First-principles data

compound  symmetry  case  functional  remark  result  measured
monoclinic GaAlS3  Cm  -  HSE06@PBE  -  theoretical energy gap 2.22 eV  -
tetragonal InVO4  I41/a  in the YVO4 lattice  PBE+U  -  reciprocal of the direction-averaged inverse hole effective mass 1.963 m₀  -
trigonal ordered InSb0.5As0.5  P3m1  -  PBE+D3(BJ)  -  lowest zone-center optical phonon frequency (negative if imaginary) 31.11 cm^-1  -
In6Te2Se3S  Cm  -  LDA  doubtful: the gap is so narrow that the bands may be inverted  reciprocal of the direction-averaged inverse hole effective mass 0.119 m₀  -
tetragonal SnP  -  (001) biaxial strain, ε_∥ = -3%, ε_⊥ = 0  PBE  -  theoretical energy gap 0.00 eV  -
HgPNI2  Amm2  at 3 GPa  HSE06@PBE  -  theoretical energy gap 1.50 eV  -
hexagonal NbMoN2  P-6m2  -  PBE  -  c13 195.6 GPa; c33 714.8 GPa; c44 154.5 GPa  -
GaInO3  R3c  +1.5% biaxial strain in the (0001) plane  CHGNet 0.3.0+D3(BJ) (machine-learned potential)  -  strain energy per atom 4.944 meV atom⁻¹; mean in-plane normal stress in the tension-positive convention 4.599 GPa  -
Ta3Nb3Sn2  Pmm2  -1% uniaxial strain along [100]  PET-OMat-S (machine-learned potential)  -  strain energy per atom 0.851 meV atom⁻¹; uniaxial stress σ (positive in tension) -1.473 GPa  -
PbSe  P63/mmc  -  GFN1-xTB (tight binding)  -  bulk modulus B_0 93 GPa  PbSe (cubic, Fm-3m): bulk modulus = 47.7 GPa (from elastic constants)
monoclinic YScAl2N4  P2/m  -  LDA  -  formation energy per atom -1.74 eV atom⁻¹  -
SnGe2O6  C2/c  +1% biaxial strain in the (001) plane, other dimensions held  PET-MAD-S 1.6 (machine-learned potential)  -  strain energy per atom 1.603 meV atom⁻¹; mean in-plane normal stress in the tension-positive convention 1.856 GPa  -
TaMoN2  P-6m2  -  PBE  -  formation energy per atom -0.69 eV atom⁻¹  -
hexagonal Sc2AlPAs2  P-6m2  -  PBE  -  theoretical direct gap E_g,dir 0.427 eV  -
hexagonal TaRu2N3  P-6m2  -  LDA  -  formation energy per atom -0.11 eV atom⁻¹  -
HfZrRuN3  P-3m1  on the lattice of HfZrNbN3  revPBE  -  density of states within about 0.4 eV of the Fermi energy 0.309 states/eV per atom  -
trigonal ordered In0.25Ga0.25Al0.5N  P3m1  -  PW91  -  reciprocal of the direction-averaged inverse hole effective mass 0.629 m₀  -
In2F  P-3m1  -  LDA  doubtful: it includes the strain energy of another functional's geometry  formation energy per atom -1.01 eV atom⁻¹  -
orthorhombic VTa2NbO8  Cmm2  +2% (001) biaxial strain  SevenNet-0 (machine-learned potential)  -  volume per atom 12.3 Å³ per atom  -
CaSnO2Se  Amm2  -  PBE  -  volume per atom 18.1 Å³ per atom  -
TiVC2  R-3m  -1% biaxial strain in the (11-20) plane  PBE  -  unit-cell parameter a 2.977 Å; c lattice constant 14.57 Å; ρ 5.427 g/cm³; average nearest-neighbor distance ⟨d_NN⟩ 2.086 Å; shortest C nearest-neighbour distance 2.073 Å; longest center-to-vertex distance in the C coordination polyhedron 2.141 Å  -
L12 Pd3Sn  -  ε_[111] = -0.5%, uniaxial  HSE06  -  theoretical energy gap 0.00 eV  -
Ti3Al  P63/mmc  -2.25% biaxial strain in the (0001) plane  PBE  -  lowest zone-center optical phonon frequency (negative if imaginary) 139.8 cm^-1  -
6H-ZnS  -  initialized in form 2 of P63mc  LDA  doubtful: it includes the strain energy of another functional's geometry  energy relative to the P63mc (form 1) phase -0.12 meV atom⁻¹  -
NbSiC2  P3m1  -  PW91  -  formation energy per atom 0.00 eV atom⁻¹  -
hexagonal ZrRuN2  P-6m2  -  PBE  -  volume per atom 11.2 Å³ per atom  -
BiSbTe3  -  atomically thin sheet  PBE+D3(BJ)  -  EA 4.31 eV  -
RbAlSiO4  P63  -  PBEsol  -  formation energy per atom -2.86 eV atom⁻¹  -
rutile SnO2  P42/mnm  +2.4% biaxial strain in the (110) plane  rigid-ion Morse (force field)  without LO-TO splitting  ω_max(Γ) 824 cm^-1  unstrained SnO2 (rutile, P42/mnm): highest zone-centre phonon = 779.2 cm⁻¹ (powder, Raman)
orthorhombic MnFe2CoNi8  Pmm2  +0.8% (010) biaxial strain  PET-OMat-S (machine-learned potential)  -  volume per atom 11.2 Å³ per atom  -
β-Si3N4  P63/m  ε = +3.6% along [1-100], all other strain components zero  r²SCAN  doubtful  conduction-band effective mass 0.70 m₀  Si3N4 (amorphous): electron mass = 0.5 m_e (film, approximate value)
hexagonal SnHgSe2  P-6m2  -  rVV10  -  volume per atom 35.7 Å³ per atom  -